DFT results

* CaNi2GeSi (I4mm, #107): DFT-r2SCAN K0 104 GPa
* Sc2IrPt (P4/mmm, #123): DFT-r2SCAN K0 165 GPa
* CaPdGa2Ge (I4mm, #107): DFT-r2SCAN K0 81 GPa
* YPt2Si2 (P4/nmm, #129): DFT-r2SCAN K0 167 GPa
* SbSeBr (Pnma): r2SCAN+rVV10 K0 22 GPa
* alpha-aluminum arsenate: DFT-r2SCAN K0 35 GPa [experimental value: bulk modulus 36 GPa (low-quartz type, single crystal, single-crystal X-ray diffraction in diamond-anvil cell)]
* Ag3SF6 (Cmc21, #36): r2SCAN+rVV10 K0 34 GPa
* ordered Mg0.5Hg0.5S (R3m, #160): DFT-r2SCAN K0 59 GPa